Within r²SCAN, CuPt-ordered AlGaAs₂ is found to have a bulk modulus B0 of 74 GPa. Within LDA, Mo3WS8 [Imm2] is found to have a bulk modulus B0 of 69 GPa. When BeS (F-43m) is measured, the bulk modulus is 105 GPa. Within GGA-PBE, wurtzite BeS [P63mc] is found to have a bulk modulus B0 of 93 GPa. Within GFN1-xTB (tight binding), molybdenum rhenium selenide (Mo₃ReSe₈) [Pmm2] (remark: doubtful: it relaxed to a cell whose proportions differ from the given one's by over 8%) is found to have a bulk modulus B0 of 42 GPa. Within GGA-PBE, intermetallic ZrCu₂Al [Fm-3m] (on the lattice of ZrCu2Cd) is found to have a bulk modulus B0 of 90 GPa. Within GGA-PBE, L12 Pt₃Mn [Pm-3m] is found to have a bulk modulus B0 of 216 GPa. Within PET-OMat-S (machine-learned potential), Cu₂NCl [P3m1] is found to have a bulk modulus B0 of 60 GPa. Ag₂SeP [R-3m] was studied in PET-OMat-S (machine-learned potential), where its bulk modulus B0 equals 90 GPa. Within SevenNet-0 (machine-learned potential), cesium rubidium fluoride (Cs₅RbF₆) [P-3m1] is found to have a bulk modulus B0 of 18 GPa. FeCo4Ni3 [P3m1] was studied in PET-OMat-S (machine-learned potential), where its bulk modulus B0 equals 159 GPa. nickel mercury oxide (Ni₃HgO₄) [Pm-3n] was studied in GGA-PBE, where its bulk modulus B0 equals 179 GPa. Hf4CN3 [Pm-3m] (at 7.5 GPa) was studied in r²SCAN, where its bulk modulus B0 equals 305 GPa. copper zinc zirconium sulfide (Cu₂ZnZrS₄) [I-4] was studied in PET-OMat-S (machine-learned potential), where its bulk modulus B0 equals 74 GPa. Within PBE+D3(BJ), Re₂S₃Se [P3m1] is found to have a bulk modulus B0 of 50 GPa. Within GGA-PBEsol, cadmium mercury telluride (Cd₂HgTe₃) [P3m1] is found to have a bulk modulus B0 of 42 GPa. Experimentally, PbSe (Fm-3m) has a bulk modulus of 47.9 GPa (rock salt, 298 K, high-pressure neutron powder diffraction). rock-salt PbSe [Fm-3m] was studied in PET-OMAD-S (machine-learned potential), where its bulk modulus B0 equals 48 GPa. CuAu-I ordered GaInAs₂ was studied in LDA, where its bulk modulus B0 equals 65 GPa. cadmium zinc chloride (Cd₂ZnCl₆) [P-3m1] was studied in PET-MAD-S 1.6+D3(BJ) (machine-learned potential), where its bulk modulus B0 equals 25 GPa. TiSiO4 [Fmmm] was studied in SevenNet-0 (machine-learned potential), where its bulk modulus B0 equals 98 GPa. copper palladium nitride (Cu₃PdN) [Pm-3m] was studied in GGA-PBEsol, where its bulk modulus B0 equals 191 GPa. Measurements on InP (F-43m) find a bulk modulus of 72.5 GPa. Within LDA, wurtzite indium(III) phosphide is found to have a bulk modulus B0 of 72 GPa. Hg₃MgS₂Te₂ [P3m1] was studied in PBE+D3(BJ), where its bulk modulus B0 equals 49 GPa. Within PET-OMat-S (machine-learned potential), CrNb₃C₂N₂ [Cm] is found to have a bulk modulus B0 of 293 GPa. rubidium cadmium scandium nitride (RbCdScN₂) [P-4m2] was studied in LDA, where its bulk modulus B0 equals 56 GPa. Within PET-OMat-S (machine-learned potential), In₂V₄BO [P-3m1] (remark: doubtful: it relaxed to a cell whose proportions differ from the given one's by over 8%) is found to have a bulk modulus B0 of 97 GPa. Within GGA-PBEsol, intermetallic MnFe₃ [Pm-3m] (remark: doubtful) is found to have a bulk modulus B0 of 318 GPa. manganese(II) selenide [P6₃mc] was studied in GGA-PBE (remark: not the ground state), where its bulk modulus B0 equals 51 GPa. In experiments on GaAs (F-43m), the bulk modulus is 75.2 GPa (300 K). Within LDA, zinc-blende GaAs [F-43m] is found to have a bulk modulus B0 of 76 GPa. Ga4Al2P3As3 [Pm] was studied in PET-OMat-S (machine-learned potential), where its bulk modulus B0 equals 69 GPa. GeSnSTe [R3m] was studied in MACE-MPA-0 (machine-learned potential), where its bulk modulus B0 equals 35 GPa. Within PET-OMAD-S (machine-learned potential), GaBAsSb [Immm] is found to have a bulk modulus B0 of 82 GPa. TiMg₂GeO₆ [R3] was studied in MACE-MPA-0 (machine-learned potential), where its bulk modulus B0 equals 158 GPa.